DFT results

WAl2 (space group P6422) / MACE-MPA-0 (machine-learned potential) / heat of formation: -0.07 eV/atom
FeAl (space group Pm-3m) / HISS (remark: doubtful: the cells may be in different spin or electronic states, so their differences needn't come from the stated change) / mean density of states in a window of roughly ±0.2 eV centred on E_F: 0.430 states/eV per atom / electron spin polarization in an energy window around E_F: -29.45 % / largest local spin magnetic moment μ_spin: 1.849 Bohr magnetons [experiment: ordered moment 0 μB (for Fe)]